Computed values

* hexagonal Zn3Mn in #194: PET-OMat-S (machine-learned potential) formation energy per atom 0.0 eV atom⁻¹
* CdCl2-type cadmium dibromide, ultrathin sheet, 3 monolayers: HSE calculated VBM–CBM gap 4.2 eV; vs experiment: bulk CdBr2 (R-3m): band gap 4.5 eV
* rutile vanadium(IV) oxide in #136, (100)-oriented surface, 9.2 Å thin film: GGA-PBE surface energy σ 0.5 J m⁻²
* GaIn3Te2SeS, ultrathin sheet: GGA-PBEsol electron affinity 4.5 eV
* PtPdGeSi in P21/m: GGA-PBEsol softest optical mode frequency at q = 0 (negative if unstable) 72.23 1/cm
* NbWSn2S8 in Cm, sheet, 2 layers: optB86b-vdW near-Fermi-level density of states (DOS, window half-width ≈ 0.2 eV) 0.382 states/eV per atom
* marcasite-type ruthenium diantimonide: r²SCAN lattice parameter along the a axis 5.977 Å, lattice constant b 6.713 Å, c-axis length 3.214 Å; vs experiment: a = 5.951, b = 6.674, c = 3.179 Å (X-ray diffraction, on the paper's own axes)
* Pb4Sn2SeSTe4 in Cm: GGA-PBEsol formation energy per atom -0.4 eV atom⁻¹
* rhombohedral CaK2C2O6 in #166, aluminum-on-carbon substitution, 12.5% Al doping: r²SCAN lattice parameter along the a axis 5.486 Å, c-axis length 17.95 Å, avg. dopant–NN distance (3 neighbors) 1.677 Å, lattice volume change on a per-atom basis 3.270 %
* rhombohedral Zn2Cd3S3Se2 in #160: Stillinger-Weber (force field) (remark: without LO-TO splitting) highest Γ-point phonon frequency 426 1/cm
* monoclinic diarsenic tritelluride in #12, ultrathin sheet, 1L: r2SCAN+D3(BJ) mh* (harmonic average over directions) 0.309 m_0
* InSe in R3m, sheet, 1 layer: HSE06@PBE calculated smallest valence-to-conduction band gap at the same k-point 2.433 eV; vs experiment: bulk InSe (rhombohedral, R3m): smallest direct gap 1.35 eV
* ZnCd3S3Se in Cm: PET-OMAD-S (machine-learned potential) formation energy per atom -0.6 eV atom⁻¹
* GeBi2Te4 in R3m: rVV10 lattice parameter along the a axis 4.421 Å, c-axis length 42.39 Å, mass density 6.950 g/cm³, mean NN distance 3.075 Å, average interlayer distance d 14.13 Å; vs experiment: GeBi2Te4 (hexagonal, R-3m): density 7.54 g/cm³
* monoclinic Ti3GeO8 in #3: rigid-ion Morse (force field) mean atomic volume 10 Å³/atom
* rhombohedral Pb5S3SeTe in #160, (11-20)-oriented surface, 4.3 Å thin film: HSEsol electron affinity 3.1 eV